First-principles data

CuGa4MnSe8 (R3m), biaxially strained by +3% in the (0001) plane by HSE06 hybrid DFT => volume per atom 22.6 Å3/atom
Rb2MgHgF6 (Fm-3m) by r2SCAN meta-GGA => volume per atom 15.7 Å3/atom
CClN (Pmmn), pressure: 1.5 GPa by HSE06+D3 => volume per atom 18.4 Å3/atom [experimental value: CClN (Pmmn) at ambient pressure: volume = 21.63 Å³/atom (diffraction)]
Nb3Pd4Si4 (Immm) by r2SCAN meta-GGA => volume per atom 15.3 Å3/atom
NaSbTe2 (P1), ordering with P1 symmetry, 58% of pairs unlike by HSE06 hybrid DFT => volume per atom 32.6 Å3/atom
Sn2ZrPbO6 (P4mm), at 7.5 GPa by r2SCAN meta-GGA => volume per atom 13.5 Å3/atom
indium(III) antimonide (InSb) (R-3m) by PBEsol+D3(BJ) => volume per atom 26.2 Å3/atom [experimental value: InSb (F-43m): volume = 33.98 Å³/atom (diffraction)]
Cr4AgCdSe8 (F-43m) by optPBE-vdW => volume per atom 22.7 Å3/atom
CuAl3P2S2 (P-4m2) by DFT (PBEsol) => volume per atom 19.3 Å3/atom
Na4AlGa3O8 (P1) by MACE-MPA-0 (machine-learned potential) => volume per atom 13.5 Å3/atom
Y3Sc2GaN6 (Pmm2) by r2SCAN meta-GGA => volume per atom 12.8 Å3/atom
V2Ru (I4/mmm) by HSE06 hybrid DFT => volume per atom 13.0 Å3/atom